Calculated properties

SrCuN [P63/mmc] by GGA-PBEsol -> frequency of the lowest Γ-point optical mode (negative values denote imaginary frequencies) 102.5 cm⁻¹
Au3Ag4In5 [P3m1], -0.5% biaxial strain in the (0001) plane by PBE+D3(BJ) -> electronic DOS in a window of about ±0.4 eV centered on the Fermi energy 0.337 states/eV per atom, energy relative to the unstrained structure 0.381 meV/atom, mean in-plane stress (negative in compression) -0.635 GPa
monoclinic NbTi3O8 [C2/m], (001) biaxial strain, ε = -1% by GGA-PBEsol -> lattice parameter a 9.219 angstrom, b 5.870 angstrom, c-axis lattice parameter 4.715 angstrom, ρ_calc 4.744 g/cm^3, nearest-neighbor distance averaged over all atoms 1.960 angstrom, shortest Ti–X distance (X in the first shell) 1.951 angstrom
tetragonal Ba2AlPSe6 [P4/mmm], lattice fixed to that of Ba2AlVSe6 by PW91 -> electronic DOS in a window of about ±0.2 eV centered on the Fermi energy 0.587 states/eV per atom
orthorhombic SnSi2O6 [C222], +2.4% [010] uniaxial strain by rigid-ion Morse (force field) -> energy relative to the unstrained structure 2.102 meV/atom, tension-positive uniaxial stress 1.747 GPa
monoclinic Ca3MnO4 [C2/m], (010) biaxial strain, ε = -0.5% by LDA+U -> maximum local spin moment 4.574 μ_B, energy relative to the unstrained structure 0.526 meV/atom, mean in-plane stress (negative in compression) -1.382 GPa
orthorhombic MnFeNi2 [Pmmm], under biaxial strain of +2.4% in the (001) plane, other dimensions fixed by GGA-PBEsol (remark: not the ground state) -> net magnetization 1.37 μB/atom
hexagonal close-packed Zr by ADP (force field) (remark: without LO-TO splitting) -> top zone-centre optical mode 181 cm⁻¹
tetragonal ordered Ba0.5Sr0.5TiO3 [P4/mmm] by CHGNet 0.3.0 (machine-learned potential) -> volume per atom 12.7 Å³/atom
hexagonal KCdCO3F [P-6m2] by r²SCAN -> ΔHf -1.93 eV atom⁻¹
orthorhombic ordered Sn0.5Si0.5HfO4 [Pmmm] by SevenNet-l3i5 (machine-learned potential) -> volume per atom 11.6 Å³/atom
orthorhombic SrMn4InO7 [Cmc2_1] by r²SCAN -> net magnetization 0.04 μB/atom
cubic Nb3Ge [Pm-3m] by GGA-PBE (remark: doubtful) -> mean Fermi velocity ⟨vF⟩ 3.198 10⁵ m/s
monoclinic B2NAs [C2/m] by r²SCAN -> electronic DOS in a window of about ±0.2 eV centered on the Fermi energy 0.135 states/eV per atom
monoclinic Si11C [Cm] by r²SCAN -> lattice parameter a 13.85 angstrom, b 3.699 angstrom, c-axis lattice parameter 8.899 angstrom, ρ_calc 2.435 g/cm^3, nearest-neighbor distance averaged over all atoms 2.206 angstrom, β (conventional cell) 106.2 °
ordered Hf0.5Zr0.5S2, ultrathin sheet, under an in-plane biaxial strain of +1.5% by WC (remark: doubtful) -> conduction-band effective mass 0.55 m0
mohite (Cu2SnS3), (100) biaxial strain, ε = -1.6% by GGA-PBEsol -> lattice parameter a 6.658 angstrom, b 11.23 angstrom, c-axis lattice parameter 6.514 angstrom, ρ_calc 4.935 g/cm^3, nearest-neighbor distance averaged over all atoms 2.280 angstrom, shortest Sn–X distance (X in the first shell) 2.400 angstrom [measured: Cu2SnS3 (Cc): a = 6.653, b = 11.537, c = 6.665 Å (single crystal, single-crystal X-ray diffraction, on the paper's own axes); unstrained Cu2SnS3 (monoclinic, Cc): density = 4.708 g/cm³ (single crystal, X-ray density)]
tetragonal BaFe2PBi [I4mm] by MACE-MPA-0 (machine-learned potential) -> elastic constant C44 37.04 GPa
Ba3ZrTi2O9 [Amm2] by GGA-PBE (remark: doubtful) -> harmonic mean of the directional hole effective masses 1.365 m0
trigonal ordered Sn0.2Si0.8C [P3m1] by GGA-PBE -> harmonic mean of the directional hole effective masses 0.603 m0
orthorhombic WMoRu5Ir [Amm2] by LDA -> electronic DOS in a window of about ±0.2 eV centered on the Fermi energy 0.860 states/eV per atom
trigonal ZrSiC2 [P3m1] by GGA-PBE -> volume per atom 13.6 Å³/atom
orthorhombic Cu3CSe [Pmmm], +1% [100] uniaxial strain by GGA-PBE -> volume per atom 14.0 Å³/atom
monoclinic ordered Mg0.5Zn0.5O [Pm], (010) biaxial strain, ε = -1% by GGA-PBE -> conduction-band effective mass 0.27 m0